Simulation summary

PBEsol predicts that Sr2IrGe (space group Amm2) (remark: without LO-TO splitting) has a highest zone-center phonon frequency of 253 cm-1. r2SCAN gives Ba2MnZn2Sb2O2 (space group I4/mmm) (remark: doubtful: two programs disagree under PBEsol) a lattice constant c of 20.50 Å. HISS gives W2SeSO8 (space group Cm) a theoretical band gap of 1.37 eV. WC gives CrRu2Si (space group R-3m) a largest spin moment on one atom of 2.042 μB. r2SCAN gives Ga2TeS (space group R3m) (remark: without LO-TO splitting) a highest zone-center phonon frequency of 210 cm-1. PET-OMat-S (machine-learned potential) gives MoW3 (space group Immm) (+1% biaxial strain in the (010) plane) a volume of 16.3 Å³/atom. GW (G0W0@r2SCAN) gives NaHS (space group P21/m) a theoretical band gap of 5.74 eV. PET-OMAD-S (machine-learned potential) gives V3MoW (space group Cmcm) a formation energy of -0.09 eV/atom. AM05 predicts that CsRbLiRhBr6 (space group P3m1) (+1.5% biaxial strain in the (11-20) plane) has a volume of 32.5 Å³/atom. MACE-MPA-0 (machine-learned potential) gives Mg3Ga2O6 (space group R3m) (-1.6% biaxial strain in the (0001) plane) an energy relative to the unstrained cell of 5.375 meV/atom and a mean in-plane stress, positive in tension of -4.803 GPa. r2SCAN predicts that InVO4-III has a volume of 13.6 Å³/atom. Experiment gives it a volume of 13.53 Å³/atom (diffraction). PBEsol predicts that MgGa2GeN4 (space group I-42m) has a hole mass (harmonic mean over directions) of 0.491 m_e, a shear modulus (Hill average) of 93.95 GPa, a Young's modulus (Hill average) of 238.8 GPa, an elastic constant C11 of 253.5 GPa and an elastic constant C12 of 129.2 GPa.